Computed values

Task: estimate the SevenNet-0 (machine-learned potential) result for alpha-Sr2VO4 (I4/mmm, tetragonal).
Answer: volume 14 Å³/atom
Experimentally, it has a volume of 13.22 Å³/atom (diffraction).

Q: What does DFT-PBE give for Ga2AlNP2 (Imm2)?
A: The volume is 17 Å³/atom.

Task: estimate the DFT-PBEsol result for yttrium cobalt boride (YCo2B2) (Fmmm, orthorhombic).
Answer: volume 11 Å³/atom
Measurements on YCo2B2 (I4/mmm) find a volume of 11.84 Å³/atom (diffraction).

Q: What does DFT-PBEsol give for HfTiTa4Nb2C8 (P-1, triclinic)?
A: The volume is 11 Å³/atom.

Q: What does PET-MAD-S 1.6 (machine-learned potential) give for half-Heusler MgCuBi?
A: The volume is 21 Å³/atom.

Q: What does DFT-PBEsol give for wurtzite SiGe (P63mc, hexagonal)?
A: The volume is 21 Å³/atom.

Q: What does DFT-PBEsol give for strontium calcium fluoride (SrCaF4) (R-3m, rhombohedral)?
A: The volume is 15 Å³/atom.

Q: What does SevenNet-0 (machine-learned potential) give for aragonite-type strontium carbonate?
A: The volume is 14 Å³/atom.
Experimentally, SrCO3 (Pnma) has a volume of 12.76 Å³/atom (diffraction).

Task: estimate the MACE-MPA-0 (machine-learned potential) result for aluminum gallium phosphide (AlGa2P3) (Cmc21, orthorhombic).
Answer: volume 21 Å³/atom

Task: estimate the r2SCAN+rVV10 result for tin copper oxide (SnCuO2) (Cm, monoclinic).
Answer: volume 14 Å³/atom

Q: What does DFT-PBE give for 2H Cu3Al martensite?
A: The volume is 13 Å³/atom.

Task: estimate the PET-OMAD-S+D3(BJ) (machine-learned potential) result for P2Se3 (P21/c).
Answer: volume 21 Å³/atom

Task: estimate the PET-OMat-S (machine-learned potential) result for barium aluminum antimonide (Ba2AlSb) (Amm2, orthorhombic).
Answer: volume 38 Å³/atom

Task: estimate the DFT-PBEsol result for scandium gallium aluminum nitride (ScGa3Al2N6) (Cm, monoclinic).
Answer: volume 12 Å³/atom

Task: estimate the DFT-r2SCAN result for yttrium hafnium tin oxide (Y4Hf3SnO14) (R-3m, rhombohedral).
Answer: volume 13 Å³/atom

Q: What does PET-OMAD-S+D3(BJ) (machine-learned potential) give for InGa2SbAs2 (C2)?
A: The volume is 26 Å³/atom.

Q: What does Vashishta (force field) give for orthorhombic tridymite (SiO2) (C2221)?
A: The volume is 14 Å³/atom.
Measurements on it find a volume of 15.08 Å³/atom (diffraction).

Q: What does DFT-r2SCAN give for scandium indium nitride (Sc3InN4) (Pmmm, orthorhombic)?
A: The volume is 12 Å³/atom.

Q: What does SevenNet-0 (machine-learned potential) give for scheelite-type BaWO4 (I41/a)?
A: The volume is 18 Å³/atom.

Task: estimate the DFT-PBEsol result for CuZr2 intermetallic (I4/mmm, tetragonal).
Answer: volume 19 Å³/atom
As measured, it has a volume of 19.33 Å³/atom (diffraction).

Task: estimate the PBE+D3(BJ) result for SnSSe (P2/m).
Answer: volume 24 Å³/atom

Task: estimate the DFT-PBEsol result for NiAs-type BiNi.
Answer: volume 19 Å³/atom

Task: estimate the GFN1-xTB (tight binding) result for niobium molybdenum sulfide (NbMoS4) (Pmn21, orthorhombic).
Answer: volume 17 Å³/atom

Q: What does DFT-r2SCAN give for GeSiCSn (R3m)?
A: The volume is 19 Å³/atom.